Calculated properties

formula; space group; functional; remark; result; experiment
intermetallic Fe₅Co₃; Im3̄m; GGA-PBEsol; -; "maximum atomic magnetic moment μ_max 2.68 μ_B; magnetization 2.42 T; magnitude of the spin polarisation of the Fermi-level density of states 23 %; energy gain of the FM state over the most stable alternative spin configuration 131 meV per magnetic atom"; -
tantalum tungsten oxide TaWO₅; C2/c; r²SCAN; -; "maximum atomic magnetic moment μ_max 0.37 μ_B; magnetization 0.00 T; energy gain of the FM state over the most stable alternative spin configuration -22 meV per magnetic atom"; -
lanthanum vanadium oxide La₅V₂O₁₂; C2; r2SCAN+U; the magnetic order is undecided; "maximum atomic magnetic moment μ_max 0.75 μ_B; magnetization 0.04 T; energy gain of the FM state over the most stable alternative spin configuration 0.0 meV per magnetic atom"; -
intermetallic YNi₃; R3̄m; r²SCAN; -; "maximum atomic magnetic moment μ_max 0.38 μ_B; magnetization 0.14 T; magnitude of the spin polarisation of the Fermi-level density of states 36 %; energy gain of the FM state over the most stable alternative spin configuration 4 meV per magnetic atom"; ordered moment 0.073 μB (for Ni, neutron diffraction), saturation moment per atom 0.03 μB (magnetic measurement)